## (001) MnP-type PdSi surface in Pnma, 15.2 Å slab
DFT-PBEsol results
surface energy γ: 1.81 J/m^2

## (11-20) Pt2SSeTe2 surface in P3m1, 3.9 Å slab
DFT-PBEsol results
surface energy γ: 0.68 J/m^2

## (110) ZrGeSi surface in F222, 4.4 Å slab
DFT-PBE results
electron work function: 3.77 eV

## BiCrS2Br2 in Pmm2, isolated sheet, layer number N = 1
rev-vdW-DF2 results
net magnetization: 0.50 μB/atom

## (0001) Ru3Ga surface in P6_3/mmc, 6.5 Å slab
PET-OMAD-S (machine-learned potential) results
surface energy γ: 1.98 J/m^2

## low cristobalite (SiO2), (110) surface, 10.5 Å slab
DFT (LDA) results
ionization potential: 6.74 eV
measured: SiO2 (amorphous): ionisation energy 9.4 eV

## NaHF2 in R-3m, Na-site Li (LiNa), substituted fraction x = 1/8
MACE-MPA-0 (machine-learned potential) results
substitution energy E_sub: -0.04 eV

## bcc Fe
WC results
density of states within about 0.4 eV of the Fermi energy: 0.916 states/eV per atom
spin polarization near the Fermi level: 29.98 %
highest spin moment of any atom: 2.245 Bohr magnetons
measured: ordered moment 2.2 μB (for Fe, neutron scattering)